Simulation summary

HfGeSiO$_6$ in P2 was studied in r2SCAN, where its V/N equals 17.9 Å3/atom.

Within PBE+D3(BJ), Hf$_3$S$_4$Se$_2$ in P$\bar{3}$m1 (+1.5% biaxial (0001) strain at constant perpendicular cell length) is found to have a strain energy E$_s$ of 4.664 meV per atom and a mean in-plane stress (negative in compression) of 2.291 GPa.

ZnPbSSe in P4/mmm (at a pressure of 4 GPa) was studied in PBE, where its V/N equals 22.2 Å3/atom.

A 2D sheet of Mg$_2$H$_2$O$_3$ was studied in LDA, where its valence band maximum below the vacuum level equals 3.74 eV.

A 2D sheet of ZrS$_2$ (in-plane uniaxial ε = +2.4%, ⊥ shortest lattice translation) was studied in LDA, where its strain energy E$_s$ equals 5.273 meV per atom and its σ$_{2D}$ (uniaxial, tensile positive) equals 1.866 N/m.

Within r²SCAN+rVV10, ReSSe in R3m (on the lattice of WSSe) is found to have a density of states N(E) averaged over approximately E$_F$ ± 0.2 eV of 0.902 states/eV per atom and a mean Fermi velocity ⟨v$_F$⟩ of 2.529 10⁵ m/s.

Within PBEsol, Zr2Ta3C5 in R-3m (-3.6% biaxial strain in the (0001) plane) is found to have a density of states N(E) averaged over approximately E$_F$ ± 0.2 eV of 0.264 states/eV per atom, a strain energy E$_s$ of 60.55 meV per atom and a mean in-plane stress (negative in compression) of -24.10 GPa.

Within PBE+D3(BJ), ZrPtS4 in P2/c (at 4 GPa) is found to have a m$_e$* of 0.94 m0.

Within HSE06@PBE, a sheet of MoSe2 (+1.5% biaxial strain in its plane) is found to have a theoretical VBM–CBM gap of 1.72 eV.

Within LDA, VMo$_3$S$_2$Te$_6$ in Pmm2 (+3% biaxial (010) strain at constant perpendicular cell length) is found to have a theoretical VBM–CBM gap of 0.00 eV.

SnO2 in P6222 was studied in PBE, where its total energy with respect to the rutile-type structure equals 385.7 meV per atom.

Within r2SCAN, NbB$_2$ in P6/mmm (lattice fixed to that of ZrB$_2$) is found to have a mean nearest-neighbour distance of 2.069 Å and an average distance from the Nb site to its 12 nearest neighbors of 2.549 Å.

In$_6$Cu$_4$K in P$\bar{6}$m2 was studied in LDA (remark: doubtful: it includes the strain energy of another functional's geometry), where its E$_f$ equals -0.02 eV per atom.

Within HSE03, a two-dimensional (2D) nanosheet of In₂SSeTe (remark: doubtful: this k-mesh is coarse for a metal) is found to have an E$_{vac}$ − E$_F$ of 6.01 eV.

rhombohedral KNbO3 in R3m was studied in PBEsol (remark: doubtful), where its reciprocal of the direction-averaged inverse hole effective mass equals 1.603 m0.

Within MACE-MPA-0 (machine-learned potential), ordered W$_{0.5}$Mo$_{0.5}$Al$_5$ in P312 is found to have a VRH shear modulus G of 79.32 GPa, an E$_{Hill}$ of 201.6 GPa, a C11 of 243.1 GPa, a C12 of 90.66 GPa, a C13 of 90.87 GPa and a C33 of 290.7 GPa.

Within PBE, rocksalt RbBr in Fm$\bar{3}$m (+3% equibiaxial strain in (110)) is found to have a static ε$_r$ of 6.4. Experimentally, unstrained RbBr (Fm-3m) has a static permittivity of 4.88 (single crystal, 298 K).

TaAlO$_4$ in C2/c (+2.25% biaxial (001) strain at constant perpendicular cell length) was studied in PBEsol (remark: doubtful), where its m$_e$* equals 2.65 m0.

Within PBEsol, ordered In$_{0.25}$Ga$_{0.75}$P in P3m1 is found to have an E$_f$ of -0.32 eV per atom.

Within B3LYP, anatase TiO$_2$ in I4$_1$/amd (+1.6% equibiaxial strain in (100)) is found to have a theoretical VBM–CBM gap of 3.84 eV. Experiment gives unstrained TiO2 (anatase, I41/amd) a band gap of 3.2 eV.

CrMo$_3$N$_4$ in P$\bar{3}$m1 (+1.6% [1$\bar{1}$00] uniaxial strain, lateral dimensions fixed) was studied in PBEsol, where its theoretical VBM–CBM gap equals 0.00 eV.

HfNF in F$\bar{4}$3m (under uniaxial strain of -2.4% in the [111] direction) was studied in PBEsol, where its theoretical smallest direct gap equals 4.107 eV.

Within WC, Al$_4$Cu in Ccce is found to have a theoretical VBM–CBM gap of 0.00 eV.

ordered ZrGe$_{0.5}$Si$_{0.5}$O$_4$ in P3 (under uniaxial strain of -1.5% in the [11$\bar{2}$0] direction) was studied in PBEsol, where its a equals 5.859 Å, its unit-cell parameter c equals 9.713 Å, its ρ equals 2.388 g cm⁻³, its mean nearest-neighbour distance equals 1.728 Å, its distance from germanium to the closest atom in its first coordination shell equals 1.740 Å and its d$_{max}$ from Ge to its first coordination shell equals 1.742 Å.

HfSi$_5$C$_6$ in Pm was studied in GFN1-xTB (tight binding), where its V/N equals 12.0 Å3/atom.

Within GFN1-xTB (tight binding), AlGa$_3$In$_2$P$_6$ in Cm (remark: without LO-TO splitting) is found to have a top zone-centre optical mode of 395 cm⁻¹.

Within PBEsol, Ni$_3$Co$_4$Fe in P3m1 (+3.6% [11$\bar{2}$0]/[1$\bar{1}$00] shear strain) is found to have a density of states N(E) averaged over approximately E$_F$ ± 0.2 eV of 1.126 states/eV per atom, a spin polarization around the Fermi energy of -62.39 %, a largest local spin magnetic moment μ$_{spin}$ of 2.190 Bohr magnetons, a strain energy E$_s$ of 3.680 meV per atom and a shear stress of 3.041 GPa.

NiCuIn in P3m1 was studied in PBE, where its density of states N(E) averaged over approximately E$_F$ ± 0.4 eV equals 0.500 states/eV per atom.

ordered Zn$_{0.5}$Hg$_{0.5}$Te in P$\bar{4}$m2 was studied in PBEsol, where its V/N equals 31.2 Å3/atom.

Within HSE06@PBE, InB$_2$N$_3$ in P6$_3$/mcm is found to have a theoretical VBM–CBM gap of 3.42 eV.

Within PBEsol, HgCdMgTe$_3$ in P3m1 is found to have an E$_f$ of -0.44 eV per atom.

ordered NiGe$_{0.25}$Si$_{0.75}$ in R3 (+1% biaxial (0001) strain at constant perpendicular cell length) was studied in PBE, where its mean nearest-neighbour distance equals 2.399 Å, its distance from germanium to the closest atom in its first coordination shell equals 2.456 Å and its d$_{max}$ from Ge to its first coordination shell equals 2.526 Å.